Simulation summary

rVV10 predicts that SnSSe [R3m] has a volume of 24.5 A^3/atom.
MACE-MPA-0 (machine-learned potential) gives O'3-NaNiO2 [C2/m] (+0.75% biaxial strain in the (001) plane) a volume of 10.4 A^3/atom. In experiments on unstrained NaNiO2 (C2/m), the volume is 9.98 Å³/atom (diffraction).